ordered GeTe0.5Se0.5, isolated sheet; LDA; computed band gap 0.77 eV
Mn3Ir [P6_3/mmc, hexagonal], (0001) surface, 6.0 Å thick layer; PBEsol (remark: doubtful); surface energy 3.23 J/m²
RbAlO2 [Fd-3m]; HSEsol; computed band gap 4.95 eV
lanthanum copper oxyselenide [P4/nmm, tetragonal]; PBE; lattice constant a 4.075 Å; lattice constant c 8.855 Å; vs measured: a = 4.067, c = 8.797 Å (powder, X-ray diffraction)
Sr2MnO4 [I4/mmm, tetragonal], neutral Mn_{Sr} defect, simulation box of 28 atoms; r2SCAN; computed widest gap near the Fermi level 0.312 eV; computed gap between filled and empty levels 0.149 eV
Sc2TiSiO7 [Cm, monoclinic], (010) surface, 8.7 Å thick layer; PBEsol; electron affinity 2.50 eV
bismuth trisulfide [R-3m, rhombohedral], isolated sheet, 1-layer-thick film; r2SCAN+rVV10; computed band gap 1.41 eV; vs measured: bulk Bi2S3 (phase not stated): band gap = 1.3 eV (direct, approximate)
Pt2SSe3 [P3m1], neutral Se-on-S antisite, 24-atom cell, from the pure elements; SevenNet-l3i5 (machine-learned potential) (remark: doubtful: it includes the strain energy of another functional's geometry); formation energy -0.03 eV
Pb2SnS2Se [Cm]; SevenNet-0 (machine-learned potential) (remark: without LO-TO splitting); highest zone-center phonon 219 cm⁻¹
ordered Cd0.5Hg0.5S [R3m, rhombohedral]; Stillinger-Weber (force field); volume 25.0 Å³ per atom
Al2AsBi [P3m1, trigonal], (11-20) surface, 8.6 Å thick layer; PBE; electron affinity 3.67 eV
BiSbSeTe2 [R3m], sheet, 2 layers; r2SCAN+D3(BJ); cleavage energy 0.32 J/m²